Task: estimate the HSE06 result for Na₂Mg₄GaAlTe₈ [P1, #1].
Answer: computed bandgap energy 2.5 eV

Task: estimate the r2SCAN result for YbNiGe [Pnma].
Answer: computed bandgap energy 0.0 eV

Task: estimate the HSE06 result for PtW₈O₂₃ [P1, #1].
Answer: computed bandgap energy 1.1 eV

Q: What does HSE06 give for Ba2CO4 [Pnma]?
A: The computed bandgap energy is 6.0 eV.

Q: What does HSE06 give for Cs₂GaAlTe₄ [I4̄2m, #121]?
A: The computed bandgap energy is 2.1 eV.

Q: What does r2SCAN give for Hf₃Pb₂CN [R3m, #160]?
A: The computed bandgap energy is 0.0 eV.

Q: What does DD-RSH-CAM give for CaSi2B2O8 [Pnma]?
A: The computed bandgap energy is 10.2 eV.

Task: estimate the r2SCAN result for W₂₈Mo₃N₄₈ [P31m, #157].
Answer: computed bandgap energy 0.0 eV

Q: What does r2SCAN give for ordered InAs₀.₈P₀.₂ [R3m, #160]?
A: The computed bandgap energy is 0.2 eV.

Task: estimate the HSEsol result for Ag₁₅MgCd₈AlGe₇Se₃₂ [P1, #1].
Answer: computed bandgap energy 0.9 eV

Task: estimate the G0W0 with spin-orbit coupling result for BeAl₂GeN₄ [I4̄, #82].
Answer: computed bandgap energy 5.2 eV

Q: What does HSE06+D3 give for I-Cu2WS4 [I-42m]?
A: The computed bandgap energy is 2.3 eV.
In experiments on it, the optical gap is 2.1 eV (roughly, at an unstated temperature, by diffuse reflectance, on a powder).

Q: What does HSE06 give for CsTlTi₂O₅ [Cm, #8]?
A: The computed bandgap energy is 4.2 eV.

Q: What does an optimally tuned hybrid with spin-orbit coupling give for MgBe₃Te₄ [I4̄2m, #121]?
A: The computed bandgap energy is 3.0 eV.

Q: What does HSE06 give for SrMgSi₂S₆ [I4/mcm, #140]?
A: The computed bandgap energy is 3.9 eV.

Task: estimate the HSE06 result for Li₂CaLuMgGaN₄ [P2₁/m, #11].
Answer: computed bandgap energy 3.1 eV

Q: What does r2SCAN give for YGeNbO6 [P21/c]?
A: The computed bandgap energy is 3.5 eV.

Task: estimate the HSE06 result for LiAgCuMg₄In₂AlS₁₀ [P1, #1].
Answer: computed bandgap energy 2.7 eV

Task: estimate the HSE06+D3 result for tin(II) selenide [Cmcm, #63].
Answer: computed bandgap energy 0.2 eV
When SnSe (Pnma) is measured, the band gap is 0.91 eV (300 K, optical absorption edge).

Task: estimate the r2SCAN result for TlBi7V8O32 [P1] (no spin).
Answer: computed bandgap energy 1.9 eV

Q: What does HSE06 give for Sr₉Bi₂Te₆ [C2/m, #12]?
A: The computed bandgap energy is 0.6 eV.

Task: estimate the r2SCAN result for V2W4O17 [C2/m].
Answer: computed bandgap energy 2.2 eV

Task: estimate the r²SCAN+rVV10 result for Hg₃ZnBeSe₅ [P1, #1].
Answer: computed bandgap energy 0.6 eV

Q: What does r2SCAN give for Hf3Ir2ZnSb4 [I-42d]?
A: The computed bandgap energy is 0.4 eV.